DFT results

HSE06 hybrid DFT gives PtRu3 (space group Pm-3m, no. 221) (on the lattice of Fe3Pt) an electronic DOS in a window of about ±0.2 eV centered on the Fermi energy of 0.731 states/eV per atom and a mean carrier speed at the Fermi energy of 7.635 10⁵ m/s.
MS2 predicts that CuMgPdZr (space group F-43m, no. 216) has a calculated electronic band gap of 0.00 eV.
v2-sregTM gives BaF6Ir (space group R-3m, no. 166) (+0.75% biaxial strain in the (11-20) plane) an electronic DOS in a window of about ±0.2 eV centered on the Fermi energy of 0.746 states/eV per atom, a spin polarisation of the electronic states near the Fermi level of -99.28 % and a maximum atom-resolved spin moment of 0.712 Bohr magnetons.
optB88-vdW predicts that O4Os (space group I-42m, no. 121) (at 6 GPa) has an atomic volume of 12.6 Å³ per atom. Experiment gives O4Os (C2) at ambient pressure a volume of 16.43 Å³/atom (diffraction).
DFT (PBEsol) gives B3InPSb3 (space group Pmm2, no. 25) (remark: without LO-TO splitting) a highest Γ-point phonon frequency of 672 cm⁻¹.
DFT (PBEsol) gives C2Hf4PZn (space group P-6m2, no. 187) a min. optical phonon freq. at Γ (imag. as negative) of 61.44 cm⁻¹.
DFT (PBEsol) gives Mg4ZrSnO8 (space group P2/m) a B_0 of 140 GPa.
HSE06+D3 gives Tl4H4TeSe3 (space group P1) a calculated electronic band gap of 1.00 eV.
TM predicts that Sc4Al3 (space group P6/mmm) has a ΔH_f of -0.33 eV/atom.
HISS gives SiTa2 (space group P-3m1, no. 164) (-2% biaxial strain in the (10-10) plane) a min. optical phonon freq. at Γ (imag. as negative) of 127.0 cm⁻¹.
r2SCAN meta-GGA gives AlAuSr2 (space group R3m, no. 160) an atomic volume of 36.0 Å³ per atom.
r2SCAN meta-GGA gives In4NSb3 (space group Pmm2, no. 25) a crystal density of 5.985 g/cm3, an average nearest-neighbour interatomic distance of 2.505 angstrom, a cell parameter a of 4.335 angstrom, a unit-cell edge length b of 8.859 angstrom, a c of 6.058 angstrom and an average of the 4 shortest interatomic distances from the Sb site of 2.820 angstrom.
r²SCAN+D3(BJ) predicts that anatase-type O2Zr has a min. optical phonon freq. at Γ (imag. as negative) of 133.5 cm⁻¹, an average high-frequency dielectric constant of 4.122, a direction-averaged n(0) of 2.030 and a birefringence (n_e − n_o) of -0.039. Measurements on O2Zr (baddeleyite, P21/c) find a size of the birefringence of 0.07 (single crystal, at 589 nm). Measurements on O2Zr (phase not stated) find an electronic permittivity of 4.8 (from refractive index squared) and a refractive index of 2.19 (average index).
r²SCAN+rVV10 gives Br2ClCs2I3Pb (space group Fmm2, no. 42) an atomic volume of 39.6 Å³ per atom.
r2SCAN meta-GGA gives BCu2InSe4 (space group I-4, no. 82) a min. optical phonon freq. at Γ (imag. as negative) of 59.83 cm⁻¹.
SG4 gives Mg2SiGeP4 (space group I-4) a calculated electronic band gap of 1.18 eV.
PET-MAD-S 1.6 (machine-learned potential) predicts that ordered In0.5Al0.5N (space group P3m1, no. 156) (-1.6% uniaxial strain along [1-100]) has an atomic volume of 12.8 Å³ per atom.
SevenNet-0 (machine-learned potential) gives AlIn3O8Zn2 (space group R-3m, no. 166) a ΔH_f of -1.77 eV/atom.
DFT (PBEsol) predicts that AsAu (space group Imma, no. 74) (on the lattice of AuP) has an average of the 4 shortest interatomic distances from the As site of 2.328 angstrom.
PET-OMAD-S (machine-learned potential) gives HfMo2Ta (space group P4/mmm, no. 123) a C44 of 31.64 GPa, a VRH Poisson's ratio of 0.396, a polycrystalline longitudinal sound velocity of 4.065 km/s, a transverse sound velocity v_t of the polycrystalline aggregate of 1.685 km/s and a θ_D from the mean sound velocity of 220.7 K.
r²SCAN+D3(BJ) predicts that AsGaSeSi (space group P3m1, no. 156) has a ΔH_f of -0.37 eV/atom.
DFT (PBEsol) gives Br4LiNaRb2 (space group P4mm, no. 99) a static k value of 9.1.
r²SCAN+SOC predicts that Ca2PdGe (space group Amm2) has an electronic DOS in a window of about ±0.2 eV centered on the Fermi energy of 0.557 states/eV per atom and a mean carrier speed at the Fermi energy of 4.024 10⁵ m/s.
r²SCAN+SOC gives WPt2 (space group I4/mmm) (remark: doubtful) a mean carrier speed at the Fermi energy of 2.426 10⁵ m/s.